First-principles data

Task: estimate the PET-OMat-S (machine-learned potential) result for the (010) facet of WAlO4 in Cmmm (6.6 Å film).
Answer: surface energy 0.68 J m⁻²

Q: What does TASK give for ordered TlTe0.5S1.5 in Pnma?
A: The calculated largest Eg near the Fermi energy is 1.805 eV and the calculated gap between the highest occupied and lowest unoccupied levels is 1.805 eV.
When it is measured, the smallest direct gap is 1.61 eV (UV/Vis/NIR absorption).